Simulation summary

DFT-HSE06 predicts that Pb5Sb3O12F [P63/m] has a calculated energy band gap of 3.7 eV.
DFT-HSE06 gives MnSc2O4 [No. 74] a calculated energy band gap of 3.7 eV.
DFT-HSE06 predicts that As2Te2S [No. 166] has a calculated energy band gap of 0.9 eV.
DFT-HSE06 gives Tb3AuO6 [No. 2] (remark: 4f levels left out) a calculated energy band gap of 3.5 eV.
DFT-HSE06 predicts that CaLaMnNbO6 [Pc] has a calculated energy band gap of 3.3 eV.
DFT-PBEsol gives Sr3Pt2Zn [No. 62] a calculated energy band gap of 0.0 eV.
r2SCAN+rVV10 gives Heusler ScNi2In a calculated energy band gap of 0.0 eV.
DFT-HSE06 gives Na2CdGe2Se6 [No. 9] a calculated energy band gap of 2.5 eV.
r2SCAN+rVV10 predicts that NbBO4 [I41/amd] has a calculated energy band gap of 3.1 eV.
DFT-HSE06 gives TmBi2O4I [P4/mmm] (remark: 4f levels left out) a calculated energy band gap of 2.2 eV.
DFT-HSE06 gives K2NdBr5 [No. 62] (remark: 4f levels left out) a calculated energy band gap of 5.1 eV.
r2SCAN+rVV10 predicts that ordered In0.25Al0.75As [No. 215] has a calculated energy band gap of 1.8 eV.
DFT-HSE06 gives gadolinium molybdate [No. 15] a calculated energy band gap of 4.7 eV.
HSE06+D3 gives Li2BaSnSe4 [No. 40] a calculated energy band gap of 2.8 eV. In experiments on Li2BaSnSe4 (I-42m), the band gap is 2.18 eV (powder).
G0W0 with spin-orbit coupling gives ordered CdTe0.75Se0.25 [No. 25] a calculated energy band gap of 1.4 eV.
DFT-HSE06 predicts that Ca2Bi2Se5 [No. 164] has a calculated energy band gap of 1.4 eV.